Calculated properties

compound  symmetry  case  method  remark  result  experiment
TiTa  Cmmm  -  rSCAN  -  average DOS within approximately ±0.2 eV of the Fermi level 1.691 states/eV per atom; average band velocity magnitude at E$_{F}$ 3.637 10⁵ m/s  -
CuBiO$_{2}$  R-3m  -  MACE-MPA-0 (machine-learned potential)  without LO-TO splitting  ω$_{max}$(Γ) 331 1/cm  -
KNaMg$_{2}$As$_{2}$  P4mm  (100) in-plane biaxial strain of -1.5%  GGA-PBE  -  theoretical min. direct gap 0.904 eV  -
Mg$_{2}$ZnO$_{3}$  Pmmm  under 6 GPa  HSE06@PBE  -  theoretical band-gap energy 4.5 eV  -
ordered Mo$_{0.25}$W$_{0.75}$S$_{2}$  -  2D sheet  LAK  -  average electron effective mass 0.35 mₑ  -
BiSeBr  Pnma  -  PBE+D3  doubtful: it relaxed to a cell whose proportions differ from the given one's by over 8%  V/N 31 Å3/atom  -
RuCo$_{3}$Si$_{4}$  R3  -  LDA  -  average DOS within approximately ±0.2 eV of the Fermi level 0.699 states/eV per atom; spin polarisation near the Fermi level -14.77 %; maximum local spin moment 0.132 μ_B  -
CuSe  Fm-3m  -  r2SCAN+D3(BJ)  -  formation energy per atom -0.1 eV atom⁻¹  CuSe (hexagonal, P63/mmc): formation enthalpy -40 kJ/mol
ordered In$_{0.5}$Ga$_{0.5}$As  P3m1  -  GGA-PBEsol  -  V/N 25 Å3/atom  -
orthorhombic Sb$_{2}$Se$_{3}$  Pnma  (100) in-plane biaxial strain of +2%  PBE+D3(BJ)  -  average electron effective mass 0.28 mₑ  unstrained Sb2Se3 (Pnma): electron mass 2.2 m_e
GeSb2Se4  R-3m  -  GGA-PBEsol  -  formation energy per atom -0.1 eV atom⁻¹  -
Cd$_{5}$MgS$_{3}$Se$_{3}$  P3m1  -  r²SCAN  -  hole eff. mass (directional harmonic avg.) 0.412 mₑ; G$_{VRH}$ 16.49 GPa; isotropic Young's modulus in the Voigt–Reuss–Hill (VRH) scheme 45.00 GPa; C$_{11}$ 82.89 GPa; C$_{12}$ 44.06 GPa  -
LaScO$_{3}$  P3m1  under 4 GPa  GW (G0W0@PBE)  -  theoretical band-gap energy 5.4 eV  LaScO3 (Pnma) at ambient pressure: band gap 6.0 eV (onset of optical conductivity)
MgSnN$_{2}$  P3m1  -  GGA-PBEsol  -  frequency of the lowest Γ-point optical mode (negative values denote imaginary frequencies) 125.2 1/cm  -
In$_{2}$Ga$_{3}$AuBi$_{6}$  P3m1  -  GGA-PBE  -  average DOS within approximately ±0.4 eV of the Fermi level 0.302 states/eV per atom  -
ScZr$_{2}$C$_{3}$  I4/mmm  -  GGA-PBE  -  average DOS within approximately ±0.2 eV of the Fermi level 0.321 states/eV per atom  -